Simulation summary

| Crystal | Space group | Functional | V/N [Å³ per atom] | observed |
|---|---|---|---|---|
| chalcopyrite zinc germanium diphosphide | - | GGA-PBE | 20.5 | volume = 20.05 Å³/atom (diffraction) |
| rock salt calcium monoselenide | Fm-3m, No. 225 | r²SCAN | 26.1 | - |
| CsCl-type CsBr | Pm-3m | BLYP | 46.1 | - |
| Cs | Fm-3m | revPBE | 129.7 | Cs (Im-3m): volume = 111.66 Å³/atom (78 K, diffraction) |
| CaPtO3 | Cmcm | r2SCAN+D3 | 11.3 | volume = 11.40 Å³/atom (diffraction) |
| body-centered cubic elemental rubidium | - | LDA | 77.7 | volume = 88.14 Å³/atom (77 K, diffraction) |
| Cs1 Hg1 Se3 Y1 | Cmcm, No. 63 | GGA-PBEsol | 30.4 | volume = 30.65 Å³/atom (153 K, diffraction) |
| GdSi (gadolinium monosilicide) | Pnma, No. 62 | optB86b-vdW | 22.0 | volume = 22.12 Å³/atom (diffraction) |
| rutile manganous fluoride | - | rev-vdW-DF2 | 13.2 | volume = 13.11 Å³/atom (diffraction) |
| Lu1 Pr1 Se3 | Cmcm, No. 63 | LAK | 27.4 | volume = 25.67 Å³/atom (193 K, diffraction) |
| B3 Cd4 O10 Y1 | Cm, No. 8 | vdW-DF-cx | 11.8 | volume = 11.94 Å³/atom (293 K, diffraction) |
| full-Heusler Ni2HfSn | Fm-3m | RPBE | 15.9 | volume = 15.19 Å³/atom (diffraction) |
| In3 Tm1 | Pm-3m, No. 221 | LAK | 25.4 | volume = 23.53 Å³/atom (diffraction) |
| Pb3 Sc5 | P63/mcm, No. 193 | r2SCAN+D3 | 23.8 | volume = 23.90 Å³/atom (diffraction) |
| zircon-type yttrium orthoarsenate | - | r2SCAN+rVV10 | 13.0 | volume = 12.40 Å³/atom (diffraction) |
| iridarsenite (IrAs2) | P21/c | RPBE | 18.3 | volume = 17.34 Å³/atom (diffraction) |